First-principles data

Crystal & Symmetry & Case & Method & Remark & Result & expt. \\
\hline
HfS3 (hafnium trisulphide) & P21/m & - & an optimally tuned hybrid with spin-orbit coupling & - & theoretical bandgap 2.26 eV & band gap 1.95 eV \\
C3CdTi4 & P63/mmc & - & r²SCAN & - & net magnetization 0.00 μB per atom & - \\
Ta4TiW3 & Pmmm & (112) slab & PBEsol & - & specific surface energy 2.87 J/m^2 & - \\
Hg3SSe2 & Cc & - & HSE06 & - & theoretical bandgap 0.00 eV & - \\
ErZnAsO & P4/nmm & - & r2SCAN+rVV10 & - & density ρ 8.13 g/cc; energy above the convex hull of competing phases -31 meV atom⁻¹ & - \\
GeMg40N32Zn7 & Imm2 & - & r²SCAN & - & volume 12.2 Å^3/atom & - \\
OPYZn & P4/nmm & - & r2SCAN+rVV10 & - & ΔEf -2.08 eV/atom & - \\
Al2La4O9 & P21/c & Vac_{O}^0 defect, O-rich & HSE06 & - & energy of formation 6.22 eV & - \\
F5Li2Sb & Cm & - & HSE06 & - & theoretical smallest direct gap 6.80 eV & - \\
SScSe & P-1 & - & r²SCAN & - & modulus of rigidity (G) 33 GPa; tensile modulus 82 GPa & - \\
AlSnTi6 & P-6m2 & - & r²SCAN & - & density ρ 5.21 g/cc; energy above the convex hull of competing phases 15 meV atom⁻¹; E_coh per atom 4.65 eV/atom; electronic density of states at the Fermi level N(EF) 0.66 per eV per atom & - \\
AlCNSi & Pmc21 & - & r2SCAN+rVV10 & - & net magnetization 0.00 μB per atom & - \\
CdAs2 (cadmium diarsenide) & P43212 & - & HSE06 & - & volume 27.6 Å^3/atom & - \\
Pb2P2O7 (lead diphosphate) & P-1 & (001) slab & band alignment (HSE06, as a correction to r2SCAN) & - & ΔEc relative to GaN (HSE06) 1.24 eV; HSE06 valence band offset (hole barrier) from GaN 0.46 eV; HSE06 barrier min(Φe, Φh) for injection from GaN at the most stable surface 0.46 eV & - \\
Cu2BeGeS4 & I-42m & - & r²SCAN & - & density ρ 4.08 g/cc; energy above the convex hull of competing phases 26 meV atom⁻¹; E_coh per atom 4.00 eV/atom & - \\
AgF6Ir & R-3 & - & r²SCAN & - & density ρ 5.92 g/cc; energy above the convex hull of competing phases -46 meV atom⁻¹; E_coh per atom 3.51 eV/atom & - \\
PtTiZn2 & F-43m & (110) slab & RPBE & - & RPBE-calculated hydrogen adsorption energy ΔE_H* -0.34 eV; ΔE_CO* (RPBE) -1.397 eV; E_ads(H) − E_ads(CO) (RPBE) 1.06 eV & - \\
BiO4Sc & P2/c & - & HSEsol & - & ΔEf -2.06 eV/atom & - \\
inverse spinel dizinc stannate & P4122 & - & r2SCAN+rVV10 & - & volume 11.5 Å^3/atom & - \\
Ag2CdS2Se2Sn & Pc & (010) slab & r²SCAN & on (010), next to Cd and Se & ΔE‡_diss from H2(g) (r²SCAN) 1.285 eV; r²SCAN transition state energy for dissociative chemisorption of H2 1.28 eV; energy of dissociatively adsorbed H2 with adjacent fragments, using the r²SCAN functional 0.99 eV & - \\
Cs2F5Sb & Cmcm & - & DD-r2SCANH with spin-orbit coupling & - & energy by which the lowest direct gap exceeds the band gap with the DD-r2SCANH functional 0.05 eV & - \\
Mg2O5Te & Cmcm & - & HSE06 & - & theoretical smallest direct gap 4.20 eV & - \\
hexagonal vanadium disilicide & - & (0001) slab, slab: large & BEEF-vdW, on RPBE's structures & - & BEEF-vdW adsorption energy of CH3 0.47 eV & - \\
MgTi11B24 & R-3m & - & r²SCAN & - & density ρ 4.36 g/cc; energy above the convex hull of competing phases 13 meV atom⁻¹; E_coh per atom 6.63 eV/atom; electronic density of states at the Fermi level N(EF) 0.14 per eV per atom & - \\